DFT results

Measurements on RhBi (P63/mmc) find a band gap of 0 eV (B8_1, a metal, no gap). Within DFT (PBEsol), NiAs-type RhBi in P6$_{3}$/mmc is found to have a theoretical bandgap energy of 0.00 eV.

Within LDA (VWN), B2 HgMn is found to have a magnetic moment of 0.00 μB per atom.

Experiment gives unstrained KAlSiO4 (P31c) a volume of 14.32 Å³/atom (diffraction). Within PET-OMat-S (machine-learned potential), trigonal kalsilite (KAlSiO$_{4}$) (biaxial ε$_{∥}$ = -2%, (0001) plane) is found to have a mean atomic volume of 14.5 A^3/atom.

MgZn$_{2}$HgSe$_{4}$ (magnesium zinc mercury selenide) in Pmm2 (biaxial ε$_{∥}$ = +1%, (001) plane) was studied in DFT (PBE), where its lowest Γ-point phonon frequency excluding acoustic modes (imaginary reported as negative) equals 28.27 cm^-1.